DFT results

α-silver aluminium oxide by DD-r2SCANH -> calculated largest gap near EF 3.167 eV, calculated HOMO-LUMO gap 3.167 eV [experimental value: band gap 3.2 eV (3-layer polytype, powder, diffuse reflectance)]
FePd2Au (P4/mmm), (110) surface, 5.9 Å film by HSE06 (remark: doubtful: it includes the strain energy of another functional's geometry) -> surface energy σ 1.3 J/m²
Co3RuNi4Si4 (Pm) by MACE-MPA-0 (machine-learned potential) -> formation enthalpy -0.5 eV atom⁻¹
Zr2TaSi2 (P4/mbm) by HSE06 -> DOS near EF (about ±0.4 eV) 0.332 states/eV per atom
Bi2Sb4Se3Te6 (P1), S at the Se position (next to 1 Bi and 5 Sb), 1 in 6 by M06-SX -> calculated largest gap near EF 0.702 eV, calculated HOMO-LUMO gap 0.702 eV
Pd6AgBi (P4/mmm) by HSE06 -> volume 16 Å^3/atom
RbK2P (Fm-3m), (110) surface, 16.8 Å film by r2SCAN -> electron affinity 1.8 eV
silver orthothiophosphate (Pmn21), Zr at the Ag position (site 1 of 2), 1 in 12 by LDA (remark: doubtful: the moment doesn't fit the electron count, so bands are partly filled on this k-mesh) -> net spin magnetic moment per cell 0.696 Bohr magnetons, highest spin magnetic moment among all atomic sites 0.274 Bohr magnetons
MoPt3 (P4/mmm), neutral antisite Pt on the Mo sublattice, 36-atom cell, Mo-rich by PET-MAD-S 1.6 (machine-learned potential) -> formation energy 0.9 eV
ScAgSnS4 (Imma), Al substituting for Sn, 1 in 4 by HSE06 -> calculated largest gap near EF 1.042 eV
RbInPo (Cmcm), (001)-oriented surface, 11.0 Å film by r2SCAN -> electron affinity 2.8 eV
La2NiCuO6 (R-3), (11-20)-oriented surface, 5.4 Å film by r2SCAN -> average nearest-neighbor distance ⟨dNN⟩ 1.959 angstrom, vertical distance between the film's topmost and bottommost nuclei 4.828 angstrom, shortest nearest-neighbor distance 1.829 angstrom